Q: What does DFT (PBEsol) give for Y₃Fe₂In (P4/mmm) (remark: without LO-TO splitting)?
A: The highest zone-center phonon frequency is 182 cm⁻¹.

Q: What does DFT (PBEsol) give for ordered Mg₀.₇₅Hg₀.₂₅Te (P4̄3m) (remark: without LO-TO splitting)?
A: The highest zone-center phonon frequency is 263 cm⁻¹.

Task: estimate the HISS result for LiCo₂Si (Fm3̄m) (remark: without LO-TO splitting).
Answer: highest zone-center phonon frequency 581 cm⁻¹

Q: What does r²SCAN+D4 give for CdAsS₂Br (C2/m) (remark: without LO-TO splitting)?
A: The highest zone-center phonon frequency is 366 cm⁻¹.

Q: What does DFT (PBEsol) give for 2H-ZnSe (remark: without LO-TO splitting)?
A: The highest zone-center phonon frequency is 214 cm⁻¹.
Measurements on ZnSe (zinc blende, F-43m) find a highest zone-centre phonon of 205 cm⁻¹ (powder, 300 K, Raman scattering).

Task: estimate the DFT (PBEsol) result for CsAgC₂ (P4/mmm) (remark: without LO-TO splitting).
Answer: highest zone-center phonon frequency 1976 cm⁻¹
As measured, CsAgC2 (P42/mmc) has a highest zone-centre phonon of 1965 cm⁻¹ (powder, Raman).

Q: What does MACE-MPA-0 (machine-learned potential) give for SrBi2Al2O7 (R32) (remark: without LO-TO splitting)?
A: The highest zone-center phonon frequency is 852 cm⁻¹.

Task: estimate the DFT (PBEsol) result for HfPtCuSi₂ (I4̄m2) (remark: without LO-TO splitting).
Answer: highest zone-center phonon frequency 556 cm⁻¹